Calculated properties

Zn2InGaO5 (P63/mmc) | HSE06 with spin-orbit coupling where it matters, over all directions | mean electron mass 0.26 m_e; vs measured: electron mass = 0.2 m_e (Seebeck coefficient against carrier density)
monoclinic Ba2BiTaO6 | r2SCAN+rVV10 | density 8.08 g/cm³ | energy above competing phases 4 meV/atom | cohesive energy 6.05 eV/atom
Hf15SbN8 (Imm2) | r2SCAN | volume 15.6 Å³/atom
SrCuN (Pnma) | HSE06 | theoretical band gap 1.15 eV